| Compound | Symmetry | System | Theory | Atomic volume [Å³ per atom] | experiment |
|---|---|---|---|---|---|
| C15 LaNi2 | Fd-3m, cubic | - | GGA-PBEsol | 16 | volume = 16.80 Å³/atom (diffraction) |
| ZnTe | P6_3/mmc, hexagonal | at 2 gigapascals | TM | 27 | ZnTe (F-43m) at ambient pressure: volume = 28.22 Å³/atom (diffraction) |